Calculated properties

crystal & symmetry & case & experiment & functional & remark & result \\
\hline
Cr1 Ga2 Mg1 Rh4 & #123 & - & - & PBEsol & - & heat of formation -0.54 eV/atom \\
Ba6Re2N6O & R-3 & +1.6% biaxial strain in the (0001) plane, other dimensions held & - & SOGGA & - & magnetic moment 0.00 μ_B/atom \\
Ni1 Pd5 Ru6 & #71 & - & - & PBEsol & - & mean atomic volume 13.6 Å^3/atom \\
WRhPd6 & P4/mmm & - & - & HSE06 & - & DOS near EF (about ±0.4 eV) 0.618 states/eV per atom \\
C2H6N4Se2 & #14 & - & - & HSE06+D3 & - & avg. 1NN shell distance (Se site) 1.842 angstrom \\
NiAs-type TiTe & - & - & - & HSE06 & - & theoretical band gap 0.00 eV \\
SrNb2O6 & Pmma & - & - & HSE06 & - & strong-absorption onset (α = 10 μm⁻¹) 4.452 eV; 589 nm reflectivity 14.77 %; RI at 589 nm 2.248; k at 589 nm 0.000; RI at 193 nm 2.106; k at 193 nm 1.312 \\
LuAgO2 & P63/mmc & +2.25% shear strain between [0001] and [1-100] & - & HSE06 & - & theoretical min. direct gap 4.003 eV; E(ε) − E(0) 0.299 meV/atom; shear stress τ 0.255 GPa \\
C1 V2 & #164 & under uniaxial strain of +2.4% in the [0001] direction, other dimensions fixed & unstrained VC0.5 (alloy, orthorhombic, Pbcn): band gap 0 eV (a metal, no gap) & HISS & - & theoretical band gap 0.00 eV \\
Ag2 Nb1 & #71 & at the lattice parameters of NbPt2 & - & r2SCAN & - & DOS near EF (about ±0.2 eV) 0.599 states/eV per atom; average vF 4.117 10⁵ m/s; shear modulus (VRH average) 59.16 GPa; Hill Young's modulus EH 162.7 GPa; ν (Hill average) 0.375; longitudinal wave velocity of the polycrystalline aggregate 5.229 km s⁻¹ \\
CuSbAs2 & I-42d & - & - & r2SCAN & - & DOS near EF (about ±0.2 eV) 0.095 states/eV per atom \\
Ag2 Ba1 S2 Se1 Si1 Te1 & #1 & - & - & r2SCAN & doubtful: it includes the strain energy of another functional's geometry & heat of formation -0.90 eV/atom \\
Mg1 Mo3 & #223 & - & - & PET-OMat-S (machine-learned potential) & - & B0 172 GPa \\
Ba1 Fe1 La1 O6 Ta1 & #82 & under uniaxial strain of -2.4% in the [100] direction & - & PBEsol & - & mean atomic volume 12.8 Å^3/atom \\
S3 Sb4 Se2 Te1 & #156 & under uniaxial strain of +0.75% in the [1-100] direction & - & GW (G₀W₀@HSE06) & - & theoretical band gap 0.75 eV \\
In2 N1 P1 & #160 & P = 8 GPa & - & r2SCAN & - & mean atomic volume 18.9 Å^3/atom \\
VPt2S2Se4 & P-3m1 & no spin & - & TM & doubtful: it includes the strain energy of another functional's geometry & relative energy vs. FM start 304.8 meV per V atom \\
Cd2 Hf1 N4 Zr1 & #10 & - & - & HSE06 & - & mean atomic volume 12.7 Å^3/atom \\
H1 Lu1 O1 Se1 & #11 & - & - & PBEsol & - & mean atomic volume 15.5 Å^3/atom \\
PdTe & Fm-3m & - & PdTe (P63/mmc): volume 21.17 Å³/atom (diffraction) & PET-OMAD-S (machine-learned potential) & - & mean atomic volume 21.0 Å^3/atom \\
C4 Hf1 Si2 W1 & #156 & P3m1-ordered, unlike-pair fraction 30% & - & WC & doubtful: it includes the strain energy of another functional's geometry & energy measured from that of the P3m1 ordering with an unlike-pair fraction of 20% 35.20 meV/atom \\
Nb1 Pt4 Se8 Te2 & #156 & P = 0.5 GPa & - & LDA & - & DOS near EF (about ±0.4 eV) 0.363 states/eV per atom \\
HfW4Si3C8 & P3m1 & - & - & SCAN & - & DOS near EF (about ±0.4 eV) 0.400 states/eV per atom \\
Mo1 Nb2 O6 & #162 & - & - & PBEsol & - & DOS near EF (about ±0.2 eV) 0.701 states/eV per atom \\